Computed values

Q: What does a learned potential, on a structure that the potential relaxed and DFT didn't give for tetragonal BaZn₆P₂ (P4/mmm)?
A: The MLIP-relaxed volume (no DFT relaxation) is 18.14 Å³/atom, the formation energy from a machine-learning potential on its own relaxed structure without DFT relaxation is -0.334 eV per atom and the energy relative to competing phases from a machine-learning potential, on a geometry optimized with the potential but not with DFT is 126 meV/atom.

Task: estimate the a learned potential, on a structure that the potential relaxed and DFT didn't result for trigonal PdCTe (P3̄m1).
Answer: MLIP-relaxed volume (no DFT relaxation) 18.24 Å³/atom, formation energy from a machine-learning potential on its own relaxed structure without DFT relaxation -0.188 eV per atom and energy relative to competing phases from a machine-learning potential, on a geometry optimized with the potential but not with DFT 74 meV/atom

Task: estimate the a learned potential, on a structure that the potential relaxed and DFT didn't result for TiGeSi (Cmcm).
Answer: MLIP-relaxed volume (no DFT relaxation) 15.04 Å³/atom, formation energy from a machine-learning potential on its own relaxed structure without DFT relaxation -0.422 eV per atom and energy relative to competing phases from a machine-learning potential, on a geometry optimized with the potential but not with DFT 50 meV/atom

When SnF2 (C2/c) is measured, the formation enthalpy is -648.5 kJ/mol (298.15 K). When SnF2 (P212121) is measured, the volume is 18.11 Å³/atom (diffraction).
Task: estimate the a learned potential, on a structure that the potential relaxed and DFT didn't result for monoclinic SnF₂ (C2/m).
Answer: MLIP-relaxed volume (no DFT relaxation) 17.67 Å³/atom, formation energy from a machine-learning potential on its own relaxed structure without DFT relaxation -2.328 eV per atom and energy relative to competing phases from a machine-learning potential, on a geometry optimized with the potential but not with DFT 39 meV/atom

Task: estimate the a learned potential, on a structure that the potential relaxed and DFT didn't result for Li4SCl2 (R-3m).
Answer: MLIP-relaxed volume (no DFT relaxation) 17.78 Å³/atom, formation energy from a machine-learning potential on its own relaxed structure without DFT relaxation -1.849 eV per atom and energy relative to competing phases from a machine-learning potential, on a geometry optimized with the potential but not with DFT 37 meV/atom

Q: What does a learned potential, on a structure that the potential relaxed and DFT didn't give for trigonal MoBe₂B₂ (P3̄m1)?
A: The MLIP-relaxed volume (no DFT relaxation) is 9.05 Å³/atom, the formation energy from a machine-learning potential on its own relaxed structure without DFT relaxation is -0.083 eV per atom and the energy relative to competing phases from a machine-learning potential, on a geometry optimized with the potential but not with DFT is 183 meV/atom.

Task: estimate the a learned potential, on a structure that the potential relaxed and DFT didn't result for hexagonal Mo₂Al₃B₁₀ (P6/mmm).
Answer: MLIP-relaxed volume (no DFT relaxation) 8.49 Å³/atom, formation energy from a machine-learning potential on its own relaxed structure without DFT relaxation -0.142 eV per atom and energy relative to competing phases from a machine-learning potential, on a geometry optimized with the potential but not with DFT 67 meV/atom

Q: What does a learned potential, on a structure that the potential relaxed and DFT didn't give for tetragonal LaCuN₂ (P4/mmm)?
A: The MLIP-relaxed volume (no DFT relaxation) is 13.53 Å³/atom, the formation energy from a machine-learning potential on its own relaxed structure without DFT relaxation is -0.301 eV per atom and the energy relative to competing phases from a machine-learning potential, on a geometry optimized with the potential but not with DFT is 433 meV/atom.